First-principles data

Ag2CoSnS4 (I-42m) / PBEsol+DMFT / largest lasting magnetic moment of any d shell in the paramagnetic regime 2.837 μB / largest unscreened (instantaneous) d-shell local moment 2.878 μB
MoSi (P4/nmm, no. 129) / PBEsol (remark: without LO-TO splitting) / highest Γ-point phonon frequency 380 cm-1
RbK2TlCl4 (P2/m) / PBEsol / softest optical mode frequency at q = 0 (negative if unstable) 36.40 cm-1 / relative permittivity ε<sub>r</sub> (electronic contribution, averaged over directions) 2.813 / directionally averaged long-wavelength refractive index 1.677
Mo<sub>2</sub>Al (Cmcm, no. 63) / PBEsol / mean atomic volume 15 A^3/atom
BeAlSiP<sub>3</sub> (Cc, no. 9) / PBEsol+D3(BJ) (remark: doubtful: it includes the strain energy of another functional's geometry) / formation energy from the elements -0.4 eV per atom
RbAg2CuS2 (I4/mmm), on the lattice of RbNa2CuS2 / r2SCAN (remark: without LO-TO splitting) / highest Γ-point phonon frequency 374 cm-1
In<sub>3</sub>BN<sub>2</sub>P<sub>2</sub> (P-4m2, no. 115), under biaxial strain of +1.5% in the (001) plane / HSE06 (remark: without LO-TO splitting) / highest Γ-point phonon frequency 655 cm-1
Ta<sub>2</sub>Pb (I4/mmm, no. 139), under biaxial strain of -2.4% in the (110) plane / r2SCAN / DOS within ~0.2 eV of E<sub>F</sub> 0.341 states/eV per atom / average Fermi velocity 5.544 10⁵ m/s / elastic strain energy 24.33 meV per atom / mean in-plane stress σ<sub>∥</sub> (positive = tensile) -8.859 GPa
Pb<sub>3</sub>Zn<sub>2</sub>S<sub>2</sub>Se<sub>3</sub> (R3m, no. 160) / r2SCAN / directionally averaged hole effective mass (harmonic mean) 0.529 m₀
GaGe2P (I-42d) / r2SCAN / mean atomic volume 22 A^3/atom
Mg<sub>3</sub>Pd<sub>4</sub>In<sub>2</sub> (P-3m1, no. 164) / r2SCAN / DOS within ~0.2 eV of E<sub>F</sub> 0.339 states/eV per atom
In<sub>5</sub>P<sub>3</sub>AsSb (Cm, no. 8), under biaxial strain of +1.5% in the (001) plane / evGW@r2SCAN / calculated direct band gap 0.568 eV
FrInO<sub>2</sub> (I-42d, no. 122), ε = +2% along [100], all other strain components zero / SCAN+rVV10 / elastic strain energy 2.498 meV per atom / longitudinal stress in uniaxial tension (+) or compression (−) 2.122 GPa
Sc<sub>3</sub>As<sub>2</sub>S (Immm, no. 71), at a pressure of 20 GPa / LDA / DOS within ~0.2 eV of E<sub>F</sub> 0.259 states/eV per atom
TaAu (Pm-3m, no. 221), superlattice period 1 + 1 / EAM (force field) (remark: doubtful: the cell is unstable against strain in DFT) / polycrystalline shear modulus in the Voigt-Reuss-Hill approximation 41.63 GPa / E<sub>Hill</sub> 116.5 GPa / Poisson's ratio (Voigt–Reuss–Hill average) 0.399 / polycrystalline P-wave velocity 3.814 km s⁻¹ / v<sub>t</sub> (polycrystal) 1.564 km s⁻¹ / Θ<sub>D</sub> (elastic) 199.5 K
VMo<sub>2</sub>S<sub>5</sub>Se (P3m1, no. 156) / HSE06+D3(BJ) / mean atomic volume 17 A^3/atom
PtAg<sub>3</sub> (Pm-3m, no. 221) / HSE12 / calculated bandgap 0.0 eV
MnIrGa (I4mm) / PET-OMat-S (machine-learned potential) (remark: not the ground state) / c<sub>44</sub> 85.43 GPa / Poisson's ratio (Voigt–Reuss–Hill average) 0.325 / polycrystalline P-wave velocity 5.056 km s⁻¹ / v<sub>t</sub> (polycrystal) 2.576 km s⁻¹ / Θ<sub>D</sub> (elastic) 363.3 K
YZr<sub>2</sub>N<sub>3</sub> (I4/mmm, no. 139), under biaxial strain of +0.5% in the (001) plane / PBEsol / mean atomic volume 13 A^3/atom
Ac4N2TeSeI2 (#8) / r2SCAN / relative permittivity ε<sub>r</sub> (electronic contribution, averaged over directions) 5.599 / directionally averaged long-wavelength refractive index 2.366
HfTiNb<sub>8</sub> (Cmmm, no. 65), +4.5% (010) biaxial strain, out-of-plane dimension fixed / PET-MAD-S 1.6 (machine-learned potential) / softest optical mode frequency at q = 0 (negative if unstable) 30.59 cm-1
Ga<sub>2</sub>Al<sub>2</sub>BP<sub>5</sub> (R3m, no. 160), under biaxial strain of +1.5% in the (10-10) plane / r2SCAN (remark: without LO-TO splitting) / highest Γ-point phonon frequency 692 cm-1
ScNi4Au (F-43m), +1.2% uniaxial strain along [111] / PBEsol / softest optical mode frequency at q = 0 (negative if unstable) 114.0 cm-1
CdCuZn2 (P4/mmm), on the lattice of AgCuZn2 / PBEsol (remark: doubtful) / average Fermi velocity 14.45 10⁵ m/s
HgCd3Te4 (I-42m) / r2SCAN / softest optical mode frequency at q = 0 (negative if unstable) 27.71 cm-1 / average κ<sub>L</sub> at 300 K 1.731 W m⁻¹ K⁻¹ / lattice thermal conductivity parallel to c (300 K) 1.748 W m⁻¹ K⁻¹ / direction-averaged lattice contribution to the thermal conductivity at 300 K with every element isotopically pure 1.739 W m⁻¹ K⁻¹
gamma-GaSe (R3m), +1.5% shear strain between [11-20] and [1-100] / r2SCAN+D3(BJ) (remark: without LO-TO splitting) / highest Γ-point phonon frequency 310 cm-1; vs experiment: unstrained GaSe (γ, R3m): highest zone-centre phonon 307.4 cm⁻¹ (single crystal, 298 K, A1 mode, Raman scattering)
wurtzite gallium phosphide (P6<sub>3</sub>mc, no. 186), under biaxial strain of +0.5% in the (11-20) plane / sX-LDA / calculated direct band gap 1.783 eV; vs experiment: GaP (wurtzite, P63mc): band gap 2.13 eV (nanostructure, 4 K)
InGa<sub>5</sub>P<sub>5</sub>Sb (P3m1, no. 156) / HSE06 / mean atomic volume 23 A^3/atom
In<sub>2</sub>Al<sub>3</sub>As<sub>4</sub>Sb (Cm, no. 8), lattice parameters set to In<sub>2</sub>Al<sub>3</sub>P<sub>4</sub>Sb values / r2SCAN / mean NN distance 2.446 Å / average of the 4 shortest interatomic distances from the As site 2.469 Å
In<sub>3</sub>GaSe<sub>2</sub>S<sub>2</sub> (R3m, no. 160), under biaxial strain of -1% in the (0001) plane / PET-OMat-S+D3(BJ) (machine-learned potential) (remark: without LO-TO splitting) / highest Γ-point phonon frequency 291 cm-1
Au<sub>2</sub>HgPbTe<sub>4</sub> (I-42m, no. 121) / vdW-DF / DOS within ~0.2 eV of E<sub>F</sub> 0.536 states/eV per atom
TiCoPtAl (I-4m2, no. 119) / EAM (force field) (remark: doubtful: it relaxed to a cell whose proportions differ from the given one's by over 8%) / bulk modulus K 176 GPa